Q: What does r2SCAN+D3(BJ) give for 3R-MoSSe [R3m] (remark: doubtful)?
A: The average volume per atom is 19.1 A^3/atom.

Task: estimate the GGA-PBE result for Ta4MoWCo2 [P4/mmm, tetragonal].
Answer: average volume per atom 15.8 A^3/atom

Task: estimate the GGA-PBEsol result for CdZn2Sn [F-43m, cubic].
Answer: average volume per atom 19.8 A^3/atom

Task: estimate the GGA-PBEsol result for ordered Sn0.25Ge0.125Si0.625 [R3m, rhombohedral].
Answer: average volume per atom 23.7 A^3/atom

Q: What does DFT-LDA give for Zn4ZrP2Sb2 [P4/mmm, tetragonal]?
A: The average volume per atom is 20.4 A^3/atom.

Task: estimate the PET-OMAD-S (machine-learned potential) result for BAl2N2As [I-4m2, tetragonal].
Answer: average volume per atom 11.7 A^3/atom

Task: estimate the non-SCC DFTB (tight binding) result for silicon dioxide [C2, monoclinic] (under biaxial strain of -2% in the (001) plane).
Answer: average volume per atom 15.8 A^3/atom
In the lab, unstrained SiO2 (P3221) shows a volume of 13.03 Å³/atom (diffraction).

Task: estimate the CHGNet 0.3.0 (machine-learned potential) result for Pb2RuSnO6 [P4/mmm, tetragonal].
Answer: average volume per atom 13.5 A^3/atom

Task: estimate the r2SCAN+SOC result for K2GaBO4 [F-43m, cubic].
Answer: average volume per atom 13.4 A^3/atom

Q: What does PBE+U give for YV3ZnO8 [Cc, monoclinic]?
A: The average volume per atom is 12.2 A^3/atom.

Task: estimate the r²SCAN result for SnSi2CGe2 [P3m1, trigonal] (uniaxial [0001] strain of -1%).
Answer: average volume per atom 19.4 A^3/atom

Q: What does PET-OMat-S (machine-learned potential) give for Hf3TaFe8 [P3m1]?
A: The average volume per atom is 13.7 A^3/atom.

Task: estimate the PET-MAD-S 1.6 (machine-learned potential) result for Pb3HfTi2O9 [Cmmm].
Answer: average volume per atom 12.9 A^3/atom

Q: What does GGA-PBEsol give for CsCl-type CsI [Pm-3m]?
A: The average volume per atom is 45.6 A^3/atom.
Measurements on it find a volume of 47.62 Å³/atom (diffraction).

Q: What does r²SCAN give for InCuO [P-42m]?
A: The average volume per atom is 17.1 A^3/atom.

Task: estimate the rev-vdW-DF2 result for SnS [Cmce].
Answer: average volume per atom 25.2 A^3/atom
In the lab, SnS (Pnma) shows a volume of 24.31 Å³/atom (diffraction).

Task: estimate the MACE-MPA-0 (machine-learned potential) result for Zr6CoAlSb [P-62m, hexagonal] (remark: doubtful: it relaxed to a cell whose proportions differ from the given one's by over 8%).
Answer: average volume per atom 20.6 A^3/atom

Q: What does GGA-PBE give for NaMgHBr2 [Pmmm, orthorhombic] (pressure: 5 GPa)?
A: The average volume per atom is 19.1 A^3/atom.

Q: What does GGA-PBEsol give for InSc3O6 [Cm, monoclinic] (under biaxial strain of +1.2% in the (010) plane)?
A: The average volume per atom is 12.5 A^3/atom.

Q: What does revPBE give for Hg3SSeTe [P3m1, trigonal] (under biaxial strain of +1.6% in the (0001) plane)?
A: The average volume per atom is 32.8 A^3/atom.

Q: What does GGA-PBE give for Zr5C2N3 [R-3m, rhombohedral]?
A: The average volume per atom is 12.5 A^3/atom.

Task: estimate the PET-OMAD-S (machine-learned potential) result for Ti2PtPdSi2 [Pmn21] (+3% biaxial strain in the (100) plane).
Answer: average volume per atom 14.9 A^3/atom

Task: estimate the PET-MAD-S 1.6 (machine-learned potential) result for ScInN2 [R-3m].
Answer: average volume per atom 11.9 A^3/atom

Q: What does r2SCAN+rVV10 give for GaB5N5P [P3m1, trigonal]?
A: The average volume per atom is 10.0 A^3/atom.

Task: estimate the GGA-PBE result for AgAl [Cmmm, orthorhombic] (pressure: 10 GPa).
Answer: average volume per atom 15.8 A^3/atom
Experiment gives AgAl (R-3m) at ambient pressure a volume of 17.18 Å³/atom (diffraction).

Q: What does GGA-PBEsol give for ordered PtSi0.5Ge0.5 [Pmc21, orthorhombic] (uniaxial [100] strain of -0.75%)?
A: The average volume per atom is 15.6 A^3/atom.

Task: estimate the SevenNet-0 (machine-learned potential) result for HgGeO3 [C2/m, monoclinic] (remark: doubtful: it relaxed to a cell whose proportions differ from the given one's by over 8%).
Answer: average volume per atom 13.0 A^3/atom

Task: estimate the rVV10 result for HfSSe [Cm, monoclinic].
Answer: average volume per atom 24.3 A^3/atom

Task: estimate the GGA-PBE result for Ag3Cu3Bi2 [Pmm2, orthorhombic] (under biaxial strain of +1.5% in the (001) plane).
Answer: average volume per atom 19.2 A^3/atom

Q: What does GGA-PBE give for elemental silver [Im-3m, cubic]?
A: The average volume per atom is 17.9 A^3/atom.
Experiment gives Ag (Fm-3m) a volume of 16.87 Å³/atom (diffraction).

Task: estimate the GGA-PBEsol result for ordered Cd0.25Zn0.75S [P3m1, trigonal] (uniaxial [1-100] strain of -2.4%).
Answer: average volume per atom 20.3 A^3/atom

Task: estimate the revPBE result for lonsdaleite germanium.
Answer: average volume per atom 24.6 A^3/atom
Measurements on Ge (Fd-3m) find a volume of 22.63 Å³/atom (diffraction).